Computed values

- Ag₂H₂PCl (space group Pm, no. 6): PBE+D3(BJ) volume 17.6 Å³/atom
- InBiGaAlSb₄ (space group Aem2, no. 39), under biaxial strain of -1% in the (100) plane: r2SCAN meta-GGA volume 33.9 Å³/atom
- KAgO (space group I4/mmm, no. 139): PET-OMat-S (machine-learned potential) volume 23.0 Å³/atom [expt.: volume 22.40 Å³/atom (diffraction)]
- BaPbZr2O6 (space group Fm-3m): r2SCAN meta-GGA volume 14.6 Å³/atom
- CdZnO₂ (space group P3m1, no. 156): DFT (PBE) volume 14.7 Å³/atom
- BaCO₃ (space group C2/m, no. 12): SevenNet-l3i5 (machine-learned potential) volume 16.4 Å³/atom [expt.: BaCO3 (Pnma): volume 15.23 Å³/atom (298 K, diffraction)]
- CdAuSb (space group P4/nmm), at 1 GPa: DFT-LDA volume 23.5 Å³/atom
- In₈P₅As₃ (space group Pm, no. 6): PET-OMAD-S (machine-learned potential) volume 26.4 Å³/atom
- MnRhNiGe (space group F4̄3m, no. 216): r2SCAN meta-GGA volume 13.1 Å³/atom
- Sr₂NCl (space group R3̄m, no. 166): DFT-LDA volume 21.5 Å³/atom [expt.: volume 22.81 Å³/atom (diffraction)]
- SnHgS₂ (space group P6̄m2, no. 187): DFT-LDA volume 28.0 Å³/atom
- HgMgS₂ (space group P3m1, no. 156), uniaxial strain ∥ [0001]: -1%: SevenNet-l3i5 (machine-learned potential) volume 25.0 Å³/atom